Calculations on Na2CuF4 in P21/c with GGA-PBEsol yield a lattice parameter a of 3.302 Å, a b of 9.216 Å, a length of lattice vector c of 5.631 Å, a mass per unit volume of 3.600 g/cm³, an average distance from each atom to its closest neighbor of 2.017 Å and a lattice angle β of the conventional cell of 92.81 deg. When it is measured, a = 3.267 Å (single crystal, single-crystal X-ray diffraction, on the paper's own axes).
With WC, we obtain for the ZrTiN2 (010) surface in Pmmn (d_slab = 8.8 Å) a mean density of states in a window of roughly ±0.2 eV centred on E_F of 0.420 states/eV per atom.
Calculations on a (001)-cut slab of W (thickness of about 8 Å, with substitution of the outermost W by Ag) with PBE+rVV10L yield a calculated band gap E_g of 0.0 eV.
Calculations on a neutral H interstitial in MoWS2Te2 in P-6m2 (under -0.75% of biaxial strain in the (0001) plane (on the ordered crystal's own axes), 24-atom cell, from the pure elements) with optB88-vdW (remark: doubtful: it includes the strain energy of another functional's geometry) yield an energy of formation of 0.2 eV.
With GGA-PBE, we obtain for the LiAg2Br3 (010) surface in Cmmm (d_slab = 8.4 Å) a VBM depth below vacuum of 4.9 eV.
Calculations on Pb2TeS in R-3m with HSE06@PBE yield a calculated maximum gap around the Fermi energy of 1.071 eV and a calculated highest occupied to lowest unoccupied eigenvalue gap of 1.071 eV.
With LDA, we obtain for Nb3W2Mo in P3m1 a mean density of states in a window of roughly ±0.2 eV centred on E_F of 0.619 states/eV per atom.
With WC, we obtain for Br substituting for S (Br_S) (site 4 of 5) in a sheet of W2MoS5Se (1-in-15 replacement) a net spin magnetization integrated over the cell of 1 μ_B and a maximum spin magnetic moment on a single atom of 0.352 μ_B.
With PET-OMAD-S (machine-learned potential), we obtain for Cs3KPd2Cl8 in Fmmm a heat of formation of -1.4 eV atom⁻¹.
Calculations on the Pb3SeTe2 (110) surface in I4/mmm (d_slab = 6.3 Å) with AM05 yield an EA of 3.3 eV.
With r²SCAN, we obtain for the MgSiO3 (001) surface in C2/m (d_slab = 16.7 Å) a VBM depth below vacuum of 6.3 eV.
Calculations on Zr substituting for Nb (Zr_Nb) in A15 Nb3Ge in Pm-3n (1-in-24 replacement) with r²SCAN (remark: doubtful: the average over energy may be far from the value at the Fermi level itself, and can even change the other way) yield a mean density of states in a window of roughly ±0.4 eV centred on E_F of 0.994 states/eV per atom.